Within rigid-ion Morse (force field), Ca2TiSiO6 in Fm-3m (+4.5% biaxial strain in the (001) plane) is found to have an energy relative to the unstrained structure of 28.91 meV per atom and a direction-averaged in-plane stress σip (positive for tension) of 9.247 GPa.
Within PBEsol, NiCu7 in C2/m (+2.4% biaxial (001) strain at constant perpendicular cell length) is found to have a density of states N(E) averaged over approximately EF ± 0.2 eV of 0.387 states/eV per atom, an energy relative to the unstrained structure of 14.30 meV per atom and a direction-averaged in-plane stress σip (positive for tension) of 8.360 GPa.
Within HSE06, MgNiTi2O6 in R3 (+1% biaxial strain in the (0001) plane) is found to have a highest spin moment of any atom of 1.708 μ_B.
Within AM05, Pt in Fm-3m is found to have a single-crystal elastic constant C44 of 82.21 GPa, a Hill-averaged Poisson ratio of 0.390, a polycrystalline longitudinal sound velocity of 4.210 km/s, a transverse wave speed cT in a polycrystalline solid of 1.787 km/s and an elastic-constant Debye temperature TD of 244.5 K. In the lab, Pt (Fm-3m) shows a C44 of 76.5 GPa (single crystal, 300 K), a Poisson's ratio of 0.39, a longitudinal speed of sound of 3.96 km/s (polycrystal, 293 K), a transverse speed of sound of 1730 m/s (293 K) and a Debye temperature of 225 K (fcc, 298 K).
Within PBE, ordered Cd0.5Hg0.5S in P-4m2 (remark: without LO-TO splitting) is found to have an ω_max(Γ) of 263 1/cm.
NiCu2Al5 in Pmm2 (with the lattice vectors of NiAg2Al5) was studied in r²SCAN, where its density of states N(E) averaged over approximately EF ± 0.2 eV equals 0.357 states/eV per atom.
MgZnO2 in P3m1 was studied in PBE, where its volume per atom equals 12.3 Å3/atom.
Within PBE, orthorhombic KNbO3 ([001], [010] shear strain component = +1.5%) is found to have an ε(0) of 341.1. In experiments on unstrained KNbO3 (Amm2), the static permittivity is 1000 (component associated with r42).
Within PET-MAD-S 1.6 (machine-learned potential), BaGa2H2 in P-3m1 (ε_[0001] = -1.5%, uniaxial) (remark: without LO-TO splitting) is found to have an ω_max(Γ) of 1477 1/cm.
Ag2CoAl in P4/mmm was studied in WC (remark: doubtful), where its density of states N(E) averaged over approximately EF ± 0.2 eV equals 0.572 states/eV per atom.
Within vdW-DF-cx, ordered Sn0.5Ge0.5 in Pm ([010], [001] shear strain component = +1.12%) is found to have a theoretical E_gap of 0.00 eV.
Rb2Li2AsBr in R3m was studied in HSEsol, where its theoretical E_gap equals 0.77 eV.
Within GFN1-xTB (tight binding), Mo6PbS8 in R-3 (biaxially strained by -1.2% in the (0001) plane) is found to have a volume per atom of 19.5 Å3/atom. Experimentally, unstrained Mo6PbS8 (R-3) has a volume of 18.63 Å³/atom (diffraction).
Within revTPSS, Ru2Ni2CuAl5 in P2/m is found to have a density of states N(E) averaged over approximately EF ± 0.2 eV of 0.339 states/eV per atom.
TaSbO5 in I4mm was studied in CHGNet 0.3.0 (machine-learned potential), where its volume per atom equals 19.0 Å3/atom.
ordered Al0.5In0.5N in P-4m2 was studied in r²SCAN, where its effective mass of electrons equals 0.17 m_e.
ordered Ba0.5Sr0.5Zr0.5Ti0.5O3 in Pmm2 (biaxially strained by +4.5% in the (001) plane) was studied in r²SCAN, where its strain component in the direction normal to (001) equals -2.990 %.
Within PW91, Mn2Pt2GaBi in R3m (spin-unpolarized) (remark: doubtful: it includes the strain energy of another functional's geometry) is found to have a ΔE vs. FM start of 1462 meV per Mn atom.
Within PET-OMat-S (machine-learned potential), Al2B3N4P in R3m (remark: doubtful: it includes the strain energy of another functional's geometry) is found to have an E_form of -0.72 eV/atom.
beta-Sn3N4 (ε_[0001] = -3%, uniaxial) was studied in PET-MAD-S 1.6 (machine-learned potential), where its volume per atom equals 16.5 Å3/atom.
Li5HfNAs2 in P4/mmm was studied in PBEsol, where its volume per atom equals 14.6 Å3/atom.
Within r²SCAN, VWSb2 in P-3m1 is found to have a magnetic moment per atom of 0.51 Bohr magnetons per atom.
Within PBEsol, ordered In0.25Ga0.5Al0.25P in P-4m2 is found to have a theoretical smallest direct gap of 1.350 eV.
Within AM05, cubic perovskite KZnF3 (under uniaxial strain of -2.4% in the [001] direction, other dimensions fixed) is found to have a mean electronic dielectric constant ε∞ of 2.369, a directionally averaged long-wavelength refractive index of 1.539 and a birefringence Δn (ne − no) of -0.002. When unstrained KZnF3 (Pm-3m) is measured, the electronic permittivity is 2.17 (single crystal, infrared reflectivity at room temperature) and the refractive index is 1.53 (at 589 nm).
zinc-blende HgSe in F-43m was studied in Stillinger-Weber (force field), where its volume per atom equals 28.1 Å3/atom. When HgSe (F-43m) is measured, the volume is 28.07 Å³/atom (diffraction).
chalcopyrite ZnGeAs2 in I-42d (biaxially strained by -1.5% in the (110) plane) was studied in r²SCAN, where its theoretical E_gap equals 0.73 eV. Experiment gives unstrained ZnGeAs2 (chalcopyrite, I-42d) a band gap of 1.16 eV.
ordered Sc0.5In0.5N in C2/m was studied in PBEsol, where its Hill shear modulus equals 115.0 GPa, its E_VRH equals 288.3 GPa, its Hill-averaged Poisson ratio equals 0.253, its polycrystalline longitudinal sound velocity equals 7.293 km/s and its transverse wave speed cT in a polycrystalline solid equals 4.191 km/s.
Within PBEsol, ordered KCl0.5Br0.5 in R-3m (biaxially strained by +0.5% in the (0001) plane) is found to have a directionally averaged hole effective mass (harmonic mean) of 1.641 m_e, an energy relative to the unstrained structure of 0.085 meV per atom and a direction-averaged in-plane stress σip (positive for tension) of 0.115 GPa.
Within r2SCAN+D3(BJ), Ca3Ag3PBi2 in P-6 (remark: doubtful) is found to have a Hill shear modulus of 32.55 GPa, an E_VRH of 82.80 GPa, a single-crystal elastic constant C11 of 96.18 GPa, a single-crystal elastic constant C12 of 35.59 GPa, a single-crystal elastic constant C13 of 44.04 GPa and a single-crystal elastic constant C33 of 106.4 GPa.
ZrTe in Fm-3m was studied in PBEsol (remark: doubtful), where its average electron speed at the Fermi level equals 6.078 10⁵ m/s.
Ta2O5 in Cmmm (ε_[010] = +1%, uniaxial) was studied in PBE, where its energy relative to the unstrained structure equals 1.083 meV per atom and its tension-positive uniaxial stress equals 2.457 GPa.
Cd7S4Se3 in R3m was studied in Stillinger-Weber (force field), where its single-crystal elastic constant C44 equals 34.08 GPa, its Hill-averaged Poisson ratio equals 0.238, its polycrystalline longitudinal sound velocity equals 4.506 km/s, its transverse wave speed cT in a polycrystalline solid equals 2.642 km/s and its elastic-constant Debye temperature TD equals 294.2 K.